Calculated properties

* CaSnN2 (I4_1/amd, #141): HSE06 calculated band gap 2.30 eV; vs observed: CaSnN2 (R-3m): band gap = 2.3 eV (UV-vis diffuse reflectance)